DFT results

formula  symmetry  functional  remark  enthalpy of formation [eV per atom]  experiment
CdNi2Al  P4/mmm  GGA-PBEsol  -  -0.4  -
TaRuNiPt  Pmmm  GGA-PBEsol  -  -0.5  -
InFeTiO5  P-1  PBE+U  -  -2.4  -
Ge5S7  C2/m  r²SCAN  -  -0.2  -
CsHI2  I4/mcm  GGA-PBEsol  -  -1.0  -
Ta3Ti3Ir2  R32  PBEsol+SOC  doubtful: it includes the strain energy of another functional's geometry  -0.6  -
MgMoN2  P63/mmc  RPA@PBEsol  doubtful: it includes the strain energy of another functional's geometry  -0.9  -
MgSn2As2  R-3m  PBEsol+SOC  doubtful: it includes the strain energy of another functional's geometry  -0.2  -
MgPb3Se4  P-43m  WC  -  -0.5  -
C4H9NO3  P212121  rVV10  -  -0.6  formation enthalpy = -776.3 kJ/mol, or -0.4733 eV/atom
In2O6BrCl  R3m  BLYP  -  -0.1  -
Mn3CoPtNi  P4mm  SevenNet-l3i5 (machine-learned potential)  -  -0.2  -
FeNiSb  P-62m  WC  not the ground state  0.1  -
VPdS2  P-6m2  r2SCAN+rVV10  -  -0.9  -
Co2PdGeSi2  P4/mmm  r²SCAN  -  -0.1  -
Nb2MnAu9  P4/mmm  GGA-PBEsol  -  0.1  -